First-principles data

We ran PET-MAD-S 1.6 (machine-learned potential) on Cd substituting for In in In (space group Im-3m) (1 in 32) and found that its substitution energy is 0.13 eV.
We ran SevenNet-l3i5 (machine-learned potential) on a nitrogen atom occupying an oxygen lattice site (NO) in NaO<sub>4</sub>I (space group C2/c) (sublattice concentration 1/16) and found that its substitution energy is 4.05 eV.
When the (110) pyrite-type ruthenia surface (t<sub>film</sub> = 5.1 Å) is calculated with DFT (PBEsol), the specific surface energy is 1.95 J/m^2.
We ran DFT (PBE) on an arsenic atom occupying a tellurium lattice site (AsTe) in rock-salt lead monotelluride (space group Fm-3m) (sublattice concentration 1/16) (remark: doubtful: the moment doesn't fit the electron count, so bands are partly filled on this k-mesh) and found that its net spin magnetisation per cell is 0.616 μB and its highest spin magnetic moment among all atomic sites is 0.072 μB.
When a silicon atom occupying a nitrogen lattice site (SiN) (site 2 of 2) in BN (boron nitride) (space group P-6m2) (sublattice concentration 1/18) is calculated with HSE06@PBE, the calculated largest energy gap near the Fermi level is 2.251 eV, the calculated energy of the lowest unoccupied state relative to the highest occupied state is 1.568 eV, the net spin magnetisation per cell is 1 μB and the highest spin magnetic moment among all atomic sites is 0.243 μB. In experiments on undoped BN (P-6m2), the optical gap is 6.04 eV (deep-UV cryogenic micro-photoluminescence of the exciton).
We ran DFT (PBEsol) on the (0001) MnCo<sub>2</sub> surface (space group P-3m1) (t<sub>film</sub> = 6.0 Å) (remark: doubtful) and found that its WF is 4.93 eV.
When ordered Sn<sub>0.25</sub>Ge<sub>0.25</sub>Si<sub>0.5</sub>O<sub>2</sub> (space group C2) is calculated with HSE06 hybrid DFT, the calculated band gap E<sub>g</sub> is 5.16 eV.
We ran r2SCAN meta-GGA on HfNb<sub>2</sub>VC<sub>4</sub> (space group R3m) and found that its V/N is 11.0 Å3/atom.